{"formula": "Ta2Pt9Al", "sg": "No. 123", "case": "neutral platinum vacancy (V_Pt) (site 2 of 4), supercell size: 24 atoms", "xc": "r²SCAN", "density of states N(E) averaged over approximately E_F ± 0.4 eV [states/eV per atom]": 0.483}
{"formula": "YCu4AlGa", "sg": "No. 119", "xc": "mBEEF", "remark": "doubtful", "RI at 589 nm": 3.443, "k at 589 nm": 3.346}
{"formula": "NaC4N3", "sg": "No. 2", "case": "phosphorus on the nitrogen site (P_N) (site 1 of 3), site fraction 1/18", "xc": "HSEsol", "calculated maximum gap around the Fermi energy [eV]": 3.561, "calculated energy gap between occupied and unoccupied states [eV]": 3.561}
{"formula": "NaCl-type ScSe", "xc": "r²SCAN+D3(BJ)", "cell volume per atom [Å³/atom]": 20.0, "lab value": "volume 20.09 Å³/atom (diffraction)"}
{"formula": "Li2MgBr4", "sg": "No. 65", "case": "bismuth on the magnesium site (Bi_Mg), site fraction 1/8", "xc": "DD-RSH-CAM", "calculated maximum gap around the Fermi energy [eV]": 3.221, "calculated energy gap between occupied and unoccupied states [eV]": 2.676, "total spin moment m_s of the cell [μB]": 1}
{"formula": "Ag2HgSiSe2Te2", "sg": "C2", "xc": "HSE06", "calculated VBM–CBM gap [eV]": 1.26}
{"formula": "ThS2", "sg": "Fm-3m", "case": "(111) surface, 11.4 Å film", "xc": "PBEsol+SOC", "E_vac − E_VBM [eV]": 6.16}
{"formula": "Ti3Cu4Si4", "sg": "No. 71", "xc": "r²SCAN", "density of states N(E) averaged over approximately E_F ± 0.4 eV [states/eV per atom]": 0.541}